{"formula": "Cd5SeTe4", "sg": "I-4", "xc": "MACE-MPA-0 (machine-learned potential)", "softest optical mode frequency at q = 0 (negative if unstable) [cm^-1]": 40.59}
{"formula": "Ti2MoRh", "sg": "Pm-3m", "xc": "rSCAN", "remark": "doubtful: it includes the strain energy of another functional's geometry", "energy relative to the Fm-3m ordering [meV/atom]": 1.808}
{"formula": "C14H14N4O6", "sg": "P-1", "case": "at a pressure of 3 GPa", "xc": "RS-DDH", "computed minimum vertical band gap [eV]": 4.807}
{"formula": "C8H8OS2", "sg": "P-1", "xc": "HSE06+D3(BJ)", "remark": "doubtful: the cell isn't fully relaxed", "average electron effective mass [m_e]": 4.03}
{"formula": "Ir2NiAg3", "sg": "C2/m", "xc": "DFT (r2SCAN)", "mean bond length between the Ir site and its 12 nearest neighbours [Å]": 2.777}
{"formula": "Co5Cu2Ag7", "sg": "P4/mmm", "xc": "DFT (r2SCAN)", "density of electronic states g(E) within roughly 0.4 eV on either side of the Fermi level [states/eV per atom]": 0.491, "DOS spin polarization near E_F [%]": -53.18, "largest on-site spin moment [μ_B]": 2.033}
{"formula": "MgTiN2", "sg": "Pnma", "xc": "DFT (PBEsol)", "cell volume per atom [Å3/atom]": 11.3}
{"formula": "PbGeSi", "sg": "P-3m1", "xc": "hybrid DFT (HSE06)", "computed electronic band gap [eV]": 0.00}
{"formula": "C8H7SbTe2", "sg": "P2_1", "case": "-1.5% isotropic strain within the (001) plane", "xc": "HSE06+D3(BJ)", "computed electronic band gap [eV]": 1.01}
{"formula": "Ag4Ge", "sg": "P4/nbm", "xc": "hybrid DFT (HSE06)", "cell volume per atom [Å3/atom]": 18.5}
{"formula": "Hf2TiIrO8", "sg": "C2/m", "xc": "vdW-DF2", "density of electronic states g(E) within roughly 0.4 eV on either side of the Fermi level [states/eV per atom]": 0.323, "DOS spin polarization near E_F [%]": -36.53, "largest on-site spin moment [μ_B]": 0.570}
{"formula": "Nb3Au", "sg": "Pm-3n", "xc": "hybrid DFT (HSE06)", "cell volume per atom [Å3/atom]": 17.6, "expt.": "volume 17.73 Å³/atom (diffraction)"}
{"formula": "CoPd7Pt", "sg": "Imm2", "case": "no spin", "xc": "DFT (PBEsol)", "cell volume per atom [Å3/atom]": 14.1}
{"formula": "Ca2MgRu2", "sg": "Immm", "xc": "DFT (r2SCAN)", "incompressibility [GPa]": 75}
{"formula": "W10O29", "sg": "P2/m", "xc": "DFT (r2SCAN)", "shortest O–neighbor distance in the first coordination shell [Å]": 1.745}
{"formula": "Mn2FeCoO4", "sg": "I-4", "xc": "PBEsol+DMFT", "remark": "not the ground state", "maximum dynamically screened moment of a d shell in the paramagnetic state [μ_B]": 4.765, "largest instantaneous d-shell moment m_inst [μ_B]": 4.789}
{"formula": "Hg2MgZnSe4", "sg": "Aem2", "xc": "DFT (PBEsol)", "E_form [eV per atom]": -0.56}
{"formula": "Na2BaSrB2O6", "sg": "Cm", "case": "(100) in-plane biaxial strain of +2%, no out-of-plane cell relaxation", "xc": "DFT (r2SCAN)", "average electron effective mass [m_e]": 0.52}
{"formula": "BC8 Si", "xc": "DFT-LDA", "cell volume per atom [Å3/atom]": 17.7, "expt.": "volume 18.26 Å³/atom (diffraction)"}
{"formula": "SrPtAl2", "sg": "P21/m", "xc": "OFR2", "density of electronic states g(E) within roughly 0.4 eV on either side of the Fermi level [states/eV per atom]": 0.461}
{"formula": "V2CrMo", "sg": "P4/mmm", "xc": "MACE-MPA-0 (machine-learned potential)", "E_form [eV per atom]": -0.06}
{"formula": "Ca8Bi3PO2", "sg": "Amm2", "xc": "hybrid DFT (HSE06)", "ρ_calc [g/cc]": 4.686, "mean distance to the closest neighbouring atom [Å]": 2.654, "unit-cell parameter a [Å]": 6.604, "cell parameter along the b axis [Å]": 6.603, "lattice parameter c [Å]": 16.43, "mean bond length between the P site and its 9 nearest neighbours [Å]": 3.173}
{"formula": "GdPdAl", "sg": "P-62m", "xc": "hybrid DFT (HSE06)", "computed electronic band gap [eV]": 0.00}
{"formula": "InAl2GaP3As", "sg": "Pm", "xc": "DFT (r2SCAN)", "computed electronic band gap [eV]": 1.70}